## AuBiSn2 (P-3m1)
WC results
remark: without LO-TO splitting
highest-frequency Γ mode without LO–TO splitting: 134 cm⁻¹

## ordered Ga0.8Al0.2Sb (I-4)
PET-OMat-S (machine-learned potential) results
remark: without LO-TO splitting
highest-frequency Γ mode without LO–TO splitting: 294 cm⁻¹

## SnSi11 (Cm)
MACE-MPA-0 (machine-learned potential) results
remark: without LO-TO splitting
highest-frequency Γ mode without LO–TO splitting: 438 cm⁻¹

## Ru
PET-MAD-S 1.6 (machine-learned potential) results
remark: without LO-TO splitting
highest-frequency Γ mode without LO–TO splitting: 228 cm⁻¹

## Ni6CoFe (P4/mmm)
MACE-MPA-0 (machine-learned potential) results
remark: without LO-TO splitting
highest-frequency Γ mode without LO–TO splitting: 264 cm⁻¹

## ordered InGa0.5Al0.5O3 (P-6m2), under biaxial strain of +2% in the (0001) plane
MACE-MPA-0 (machine-learned potential) results
remark: without LO-TO splitting
highest-frequency Γ mode without LO–TO splitting: 699 cm⁻¹

## ordered In0.75Ga0.25P0.25Sb0.5As0.25 (Pmm2), uniaxially strained by -1% along [001]
GGA-PBEsol results
remark: without LO-TO splitting
highest-frequency Γ mode without LO–TO splitting: 299 cm⁻¹

## RuPtPd2Si4 (Pm)
PET-OMat-S (machine-learned potential) results
remark: without LO-TO splitting
highest-frequency Γ mode without LO–TO splitting: 399 cm⁻¹

## CdHgSe2 (P-4m2), -1% biaxial strain in the (001) plane
SevenNet-l3i5+D3(BJ) (machine-learned potential) results
remark: without LO-TO splitting
highest-frequency Γ mode without LO–TO splitting: 182 cm⁻¹

## Mg2ZrTiO6 (I4mm)
r²SCAN results
remark: without LO-TO splitting
highest-frequency Γ mode without LO–TO splitting: 851 cm⁻¹

## ordered Cd0.25Zn0.75S0.75Se0.25 (P3m1), under biaxial strain of +1.5% in the (0001) plane
Stillinger-Weber (force field) results
remark: without LO-TO splitting
highest-frequency Γ mode without LO–TO splitting: 446 cm⁻¹

## MgZnTe2 (R3m)
GGA-PBEsol results
remark: without LO-TO splitting
highest-frequency Γ mode without LO–TO splitting: 265 cm⁻¹

## LaTh (Pm-3m)
PET-OMat-S (machine-learned potential) results
remark: without LO-TO splitting
highest-frequency Γ mode without LO–TO splitting: 75 cm⁻¹

## Y2AlInN4 (I-4m2)
GGA-PBE results
remark: without LO-TO splitting
highest-frequency Γ mode without LO–TO splitting: 578 cm⁻¹

## B1 AlN
LDA results
remark: without LO-TO splitting
highest-frequency Γ mode without LO–TO splitting: 478 cm⁻¹
lab value: AlN (F-43m): highest zone-centre phonon 646 cm⁻¹ (film, infrared spectroscopic ellipsometry)

## ordered CdSe0.5S0.5 (Pmn21)
GGA-PBE results
remark: without LO-TO splitting
highest-frequency Γ mode without LO–TO splitting: 262 cm⁻¹

## LiCaSb (P4/nmm), +2% biaxial strain in the (001) plane
GGA-PBEsol results
remark: without LO-TO splitting
highest-frequency Γ mode without LO–TO splitting: 374 cm⁻¹

## alpha-SnO, under biaxial strain of +1.5% in the (001) plane
LDA results
remark: without LO-TO splitting
highest-frequency Γ mode without LO–TO splitting: 447 cm⁻¹

## V2MnSi (Fm-3m)
MACE-MPA-0 (machine-learned potential) results
remark: without LO-TO splitting
highest-frequency Γ mode without LO–TO splitting: 317 cm⁻¹

## YScN2 (C2/m)
PET-OMAD-S (machine-learned potential) results
remark: without LO-TO splitting
highest-frequency Γ mode without LO–TO splitting: 651 cm⁻¹

## TaRuIrCo (Pmmm)
GGA-PBE results
remark: without LO-TO splitting
highest-frequency Γ mode without LO–TO splitting: 205 cm⁻¹

## ordered BaZr0.5Ti0.5O3 (Amm2)
r2SCAN+rVV10 results
remark: without LO-TO splitting
highest-frequency Γ mode without LO–TO splitting: 718 cm⁻¹

## Ga3Ir4Si (Im-3m)
PET-MAD-S 1.6 (machine-learned potential) results
remark: without LO-TO splitting
highest-frequency Γ mode without LO–TO splitting: 227 cm⁻¹

## Sb2Te3, isolated sheet, +0.8% uniaxial strain along the shortest lattice vector
GGA-PBE results
remark: without LO-TO splitting
highest-frequency Γ mode without LO–TO splitting: 169 cm⁻¹